Computed values

Nb₂CAs MAX phase / r2SCAN, harmonic (remark: the same as without the splitting, since it is a metal in r²SCAN) / maximum phonon frequency at Γ with the non-analytical term correction: 597 cm^-1
Ga4SnS7 (Pc), on the r2SCAN structure / HSE06 with spin-orbit coupling / theoretical energy band gap: 3.24 eV; vs experimental value: band gap = 3.1 eV
tetragonal Ba2 Cl2 Cu3 O4 (I4/mmm) / r2SCANh / enthalpy of formation: -1.82 eV/atom
tetragonal Ba4 Ga5 Li1 Se12 (P4̄2₁c), on the r2SCAN+rVV10 structure / HSE06 with spin-orbit coupling / theoretical energy band gap: 2.80 eV
wurtz-stannite copper zinc silicon sulfide / HSE06+D3 / atomic volume: 17.6 Å³/atom; vs experimental value: volume = 18.26 Å³/atom (296 K, diffraction)
B32 LiIn / LAK / atomic volume: 21.2 Å³/atom; vs experimental value: volume = 19.53 Å³/atom (diffraction)
SrMn2As2 (P-3m1) / rev-vdW-DF2 (remark: in its own antiferromagnetic order) / net magnetization: 0.00 μB per atom
rock-salt titanium nitride / B3LYP / net magnetization: 0.00 μB per atom
orthorhombic BaBr2 (Pnma) / BEEF-vdW, with its ensemble's spread / enthalpy of formation: -2.33 eV/atom; vs experimental value: formation enthalpy = -180.38 kcal/mol (298 K)
NiPS3 (C2/m) / revPBE (remark: it relaxed far from the starting structure; in its own antiferromagnetic order) / net magnetization: 0.00 μB per atom
Hg3Se2Br2 (C2/m) / HSE06, corrected for spin-orbit coupling / theoretical smallest valence-to-conduction band separation at the same k-point: 2.65 eV; vs experimental value: band gap = 2.22 eV (direct)
portlandite calcium hydroxide / DFT-r2SCAN / unit-cell parameter a: 3.584 Å / unit-cell parameter c: 4.838 Å; vs experimental value: a = 3.58 Å
pyrochlore lanthanum hafnate (Fd3̄m) / DFT-r2SCAN (remark: without LO-TO splitting) / highest phonon wavenumber at q = 0 (without LO–TO splitting): 756 cm^-1; vs experimental value: highest zone-centre phonon = 755 cm⁻¹ (pyrochlore, powder, highest Raman-active mode, F2g, Raman spectroscopy)
cubic cesium tin chloride / DFT-PBEsol / unit-cell parameter a: 5.513 Å; vs experimental value: a = 5.589 Å (powder XRD)
Na2MnGe2Se6 (I4/mcm) / SCAN / atomic volume: 26.5 Å³/atom; vs experimental value: volume = 26.19 Å³/atom (153 K, diffraction)
rock-salt chromium nitride (Fm3̄m) / LAK / theoretical energy band gap: 0.71 eV
LiCrGe2O6 (P21/c) / DFT-r2SCAN / unit-cell parameter a: 9.547 Å / cell parameter along the b axis: 8.738 Å / unit-cell parameter c: 5.349 Å / crystallographic angle β: 103.03 deg; vs experimental value: a = 9.792, b = 8.715, c = 5.335 Å (monoclinic pyroxene, low-temperature, 2 K, neutron powder diffraction, on the paper's own axes)
orthorhombic Ba8 S15 Sn4 (Pca2₁) / DFT-HSE06 / theoretical energy band gap: 2.96 eV; vs experimental value: band gap = 2.31 eV (orthorhombic)
Ti2AlC MAX phase (P63/mmc) / r2SCAN-L / net magnetization: 0.00 μB per atom
CuFeSe2 (P-42m) / r2SCAN0 (remark: in its own antiferromagnetic order) / net magnetization: 0.00 μB per atom
cubic Ba₂YTaO₆ (barium yttrium tantalate) (Fm3̄m) / r2SCAN0 / atomic volume: 14.9 Å³/atom
α-SnO (P4/nmm) / BEEF-vdW / theoretical energy band gap: 0.91 eV; vs experimental value: band gap = 0.7 eV (indirect, optical absorption)
Sr2CdGe2OS6 (P-421m) / DFT-PBE / unit-cell parameter a: 9.753 Å / unit-cell parameter c: 6.276 Å; vs experimental value: a = 9.608 Å (tetragonal)
tetragonal diiron boride / DFT-r2SCAN / net magnetization: 1.56 μB per atom; vs experimental value: saturation moment per atom = 1.27 μB (CuAl2 type)